Computed values

According to DFT-PBEsol, hexagonal GaInO₃ (at 9 GPa) has a volume of 11.1 Å³ per atom. Measurements on GaInO3 (P63/mmc) at ambient pressure find a volume of 11.42 Å³/atom (diffraction).